Calculated properties

* Ba₂Au₄CuGe₃ (space group P4̄m2, No. 115): r2SCAN formation enthalpy -0.5 eV atom⁻¹
* MnRuSi (space group Cm, No. 8), on the lattice of MnFeSi: PBEsol average nearest-neighbor distance ⟨dNN⟩ 2.338 angstrom, average Ru-site bond length (8 nearest neighbors) 2.393 angstrom
* CdBr₂, two-dimensional structure: BLYP electron affinity (EA) 4.3 eV
* PbTi₂SnO₆ (space group Amm2, No. 38), -1.5% uniaxial strain along [100]: SevenNet-l3i5 (machine-learned potential) strain-induced change in total energy 0.925 meV per atom, uniaxial stress (tension positive) -1.360 GPa
* Mg₆Te₅Se (space group C2/m, No. 12), -2.4% uniaxial strain along [010]: PBEsol (remark: doubtful) me* 0.22 mₑ
* ZrTa₂SiC₄ (space group P3m1, No. 156): HISS compression modulus 199 GPa
* cubic perovskite SrFeO3 (space group Pm-3m), +1% biaxial strain in the (111) plane: optPBE-vdW electronic DOS in a window of about ±0.2 eV centered on the Fermi energy 0.241 states/eV per atom, spin polarization around the Fermi energy -30.68 %, highest spin moment of any atom 2.811 Bohr magnetons; vs measured: SrFeO3 (Pm-3m): ordered moment = 2.96 μB (for Fe, at 2 K, by neutron diffraction, on a single crystal)
* BaSrCo4P8 (space group P4/mmm): PBEsol electronic DOS in a window of about ±0.4 eV centered on the Fermi energy 0.570 states/eV per atom
* BeCd₄Se₃Te₂ (space group Imm2, No. 44), on the lattice of BeZn4Se3Te2: HSE06 calculated band-gap energy 1.9 eV
* FeGaI₆ (space group Cm, No. 8): HSE06+D3 minimum first-shell distance around Ga 2.490 angstrom, distance from Ga to its farthest first-shell neighbor 2.672 angstrom
* BaGe₂ (space group P6/mmm, No. 191): LDA calculated band-gap energy 0.0 eV; vs measured: BaGe2 (orthorhombic, Pnma): band gap = 1.0 eV
* Rb₂LaBiS₄ (space group P2/m, No. 10), at 1 GPa: r2SCAN cell volume per atom 29 Å³/atom